Calculated properties

Crystal & Symmetry & Case & experiment & Method & Remark & Result \\
\hline
NiGe & P6/mmm & - & NiGe (Pnma): volume 13.40 Å³/atom (diffraction) & PET-OMat-S (machine-learned potential) & - & mean atomic volume 14.4 Å^3/atom \\
Br1 Cs2 I3 Sn1 & Immm, #71 & - & - & DFT (r2SCAN) & - & calculated largest spacing between adjacent energy levels near the Fermi level 1.175 eV; calculated E$_{LUMO}$ − E$_{HOMO}$ 1.175 eV \\
Co1 Ga2 Zr1 & Cmcm, #63 & (001) surface plane, 9.5 Å film & - & r2SCAN+rVV10 & - & surface energy 2.22 J/m^2 \\
chalcopyrite CuBS$_2$ & - & $\mathrm{Au_{B}}$ defect, 1 in 8 & - & TPSSh & doubtful & net μ$_{spin}$ per cell 0.250 Bohr magnetons; max. atomic spin moment m$_s$ 0.039 Bohr magnetons \\
orthorhombic perovskite scandium aluminate & - & - & bulk modulus 218 GPa (GdFeO3-type perovskite, isothermal, from high-pressure compression) & hybrid DFT (HSE06) & - & bulk modulus 229 GPa \\
Al1 Ca1 Ga2 Mg1 & - & film with its surfaces parallel to the (100) planes, about 11 Å thick, with Sn for the outermost Al & - & HISS & - & calculated band gap E$_g$ 0.00 eV \\
In2BiO5 & C2/c & (110) surface, 10.0 Å film & - & HSEsol+SOC & doubtful: the cells may differ in a second way, such as a distortion that only some of them made, so their differences needn't come from the stated change & conduction band minimum below the vacuum level 5.22 eV \\
Al2 Ga1 Ni1 Rh2 Ti3 & Amm2, #38 & - & - & optB86b-vdW & doubtful: it includes the strain energy of another functional's geometry & formation enthalpy -0.72 eV/atom \\